Simulation summary

Within MACE-MPA-0 (machine-learned potential), calcium sulphide (CaS) (P6_3/mmc, No. 194) (-0.5% uniaxial strain along [11-20]) is found to have an energy relative to the unstrained cell of 0.147 meV/atom and a uniaxial stress, positive in tension of -0.399 GPa. Within r2SCAN, BaCu2Si (R-3m, No. 166) is found to have a lattice constant a of 4.167 Å, a lattice constant c of 16.93 Å, a density of 5.723 g/cm³ and a mean distance to the nearest neighbour of 2.608 Å. Within TASK, Al3PBi2 (P3m1, No. 156) is found to have a hole mass (harmonic mean over directions) of 0.194 m_e. Within MACE-MPA-0 (machine-learned potential), La2NiSb (Amm2) is found to have a shear modulus (Hill average) of 23.14 GPa, a Young's modulus (Hill average) of 59.94 GPa, a Poisson's ratio (Hill average) of 0.295, a longitudinal speed of sound in a polycrystal of 3.420 km/s, a transverse speed of sound in a polycrystal of 1.845 km/s and an elastic Debye temperature of 201.9 K. Zn4La (I4/mmm, No. 139) was studied in PBEsol, where its volume equals 18.4 Å³/atom. As measured, Zn4La (Cmcm) has a volume of 20.01 Å³/atom (296 K, diffraction). B3As2Sb (Imm2, No. 44) (+2.4% biaxial strain in the (010) plane) was studied in WC, where its calculated band gap equals 0.85 eV. BeCd4Se5 (I-4, No. 82) (at 2 GPa) was studied in HSE06, where its calculated smallest direct gap equals 2.029 eV. Mg2CdNi3Zn2 (Immm, No. 71) (on the lattice of Mg2CdPd3Zn2) was studied in r2SCAN (remark: without LO-TO splitting), where its highest zone-center phonon equals 258 cm-1. Within HSE06+D3, GaSBr (C2/m, No. 12) is found to have a density of 3.636 g/cm³, a mean distance to the nearest neighbour of 2.288 Å, a lattice constant a of 14.42 Å, a lattice constant b of 3.703 Å, a lattice constant c of 6.780 Å and a β of the conventional cell of 113.5 °. Within DD-PBE0, Mg2AsPS6 (R3, No. 146) is found to have a calculated band gap of 3.28 eV. W2SnS3Se3 (Cm, No. 8) (+1.6% biaxial strain in the (001) plane) was studied in r2SCAN+D3(BJ) (remark: without LO-TO splitting), where its highest zone-center phonon equals 381 cm-1. Within rMS-RPBEl, ordered Sc0.5In0.25Al0.25N (R-3m, No. 166) is found to have a hole mass (harmonic mean over directions) of 0.627 m_e. AgZrZn2 (P4/mmm) was studied in r2SCAN, where its formation energy equals -0.18 eV/atom. Within PBEsol, Ta2CrMn2V (C2/m, No. 12) is found to have a magnetic moment of 0.21 μB/atom. YHfIr2 (P4/mmm, No. 123) was studied in LDA, where its volume equals 17.8 Å³/atom. Within GFN1-xTB (tight binding), Ga4BAs5 (R3m, No. 160) (-0.5% uniaxial strain along [11-20]) is found to have an energy relative to the unstrained cell of 0.135 meV/atom and a uniaxial stress, positive in tension of -0.407 GPa.